* inverse spinel Li₂CoCl₄: r²SCAN+rVV10 net magnetization 0.00 μB/atom [experimental value: Li2CoCl4 (Cmmm): saturation moment per atom = 0.34 μB (powder, in a saturating field, 2.5 K, SQUID magnetisation at 70 kOe)]
* ruthenium(IV) sulfide [I-4m2]: r2SCAN net magnetization 0.00 μB/atom
* ZrFeSb [Pnma]: r2SCAN net magnetization 0.00 μB/atom
* Cu1 O4 Tc1 [I-4]: r2SCAN net magnetization 0.00 μB/atom
* BiTe2S [Cmcm]: optB86b-vdW net magnetization 0.00 μB/atom
* Cl6 Cu1 Fe1 Rb2 [Fm-3m]: r²SCAN+U+rVV10 net magnetization 0.00 μB/atom
* Ba1 Cs1 Nb1 Se4 [P2₁]: PBE net magnetization 0.00 μB/atom
* Co2 O5 Sr2 [Ima2]: r2SCAN (remark: the magnetic order is undecided) net magnetization 0.10 μB/atom
* CrNiP2 [P21/m]: r2SCAN net magnetization 0.00 μB/atom
* Au1 Na1 S2 [Pmmm]: HSE06 net magnetization 0.00 μB/atom
* Cl4 Cs2 Ti1 [Cmcm]: r2SCAN net magnetization 0.00 μB/atom
* TlV2F7 [P-1]: r²SCAN+rVV10 net magnetization 0.00 μB/atom
* Co1 Ni1 Pd2 [I4/mmm]: r2SCAN net magnetization 0.88 μB/atom
* CsPb2SnO6 [C2/m]: r2SCAN net magnetization 0.00 μB/atom
* SrZnCl4 [I41/a]: PBE net magnetization 0.00 μB/atom
* C14 ScFe2 [P63/mmc]: r2SCAN net magnetization 1.14 μB/atom [experimental value: net moment = 0.967 μB/atom (at 4.2 K, by magnetometry)]
* cubic Laves phase NaPt₂: rev-vdW-DF2 net magnetization 0.00 μB/atom
* Co3O2(BO3) [P2/m]: r2SCAN net magnetization 0.33 μB/atom
* I4 Tl1 V1 [P-1]: r²SCAN+U+rVV10 (remark: the magnetic order is undecided) net magnetization 0.33 μB/atom
* Eu1 Ir5 [P6/mmm]: r2SCAN net magnetization 0.91 μB/atom
* Br4 Li2 Mn1 [Cmmm]: r²SCAN+U net magnetization 0.00 μB/atom
* Ag2PtCl6 [R-3]: r²SCAN+rVV10 net magnetization 0.00 μB/atom
* Ag1 Al1 Si1 Te4 [I-4]: r2SCAN net magnetization 0.00 μB/atom
* Al1 H1 Si1 Sr1 [P3m1]: r2SCAN net magnetization 0.00 μB/atom
* Cl4 F2 Mo1 W1 [Cm]: r²SCAN+rVV10 net magnetization 0.50 μB/atom
* Ga1 Mn1 O6 Sc2 [R3m]: r2SCAN net magnetization 0.00 μB/atom
* Na2LiPd3 [P63/mmc]: r2SCAN net magnetization 0.00 μB/atom
* Pt3 Ru1 [Pm-3m]: PBE net magnetization 0.00 μB/atom
* FeScIrO6 [P3]: r²SCAN+U (remark: the magnetic order is undecided) net magnetization 0.00 μB/atom
* O6 Pb2 Tc1 Ti1 [Pnc2]: r²SCAN+U net magnetization 0.00 μB/atom
* Ti2WO6 [P42/mnm]: r2SCAN net magnetization 0.00 μB/atom
* NaLi5(CO3)3 [Pm]: HSE06 net magnetization 0.00 μB/atom